DFT results

According to GW (G₀W₀@r2SCAN), K2BaO2 in P-3m1 (start: r²SCAN) has a calculated energy band gap of 4.22 eV.
At the DD-r2SCANH with spin-orbit coupling level, ZnBe2Te3 in Cc shows a calculated energy band gap of 2.78 eV.
According to HSE06+D3, Bi2SnTe4 in R-3m has a calculated energy band gap of 0.62 eV.
At the r2SCAN meta-GGA level, CaTa2N3 in P63/mcm shows a calculated energy band gap of 0.00 eV.
According to DD-RSH-CAM with spin-orbit coupling, In2AlN3 in Cmc21 has a calculated energy band gap of 2.31 eV.
According to HSE06 hybrid DFT, In6S7 in P21/m has a calculated energy band gap of 0.81 eV. Experimentally, it has a band gap of 0.64 eV (single crystal, electrical conductivity and Hall coefficient against temperature).
According to HSE06 hybrid DFT, AgZnInSe3 in I-42d has a calculated energy band gap of 1.25 eV.
At the HSE06 hybrid DFT level, AlSnO3 in P-31m shows a calculated energy band gap of 3.47 eV.
According to r2SCAN+rVV10, Bi3SbS6 in P21/m has a calculated energy band gap of 1.20 eV.
According to HSE06 hybrid DFT, Bi2Mo3O12 in P21/c has a calculated energy band gap of 3.99 eV. In the lab, Bi2Mo3O12 (P21/c) shows a band gap of 2.88 eV.
At the HSE06 hybrid DFT level, MgZn3O4 in Cm shows a calculated energy band gap of 3.10 eV. As measured, Mg0.25Zn0.75O (alloy, wurtzite, P63mc) has a band gap of 3.8 eV (film, 300 K, optical absorption).
At the HSE06 hybrid DFT level, Rb3DyNb2O8 in P-3m1 (remark: 4f levels left out) shows a calculated energy band gap of 5.94 eV.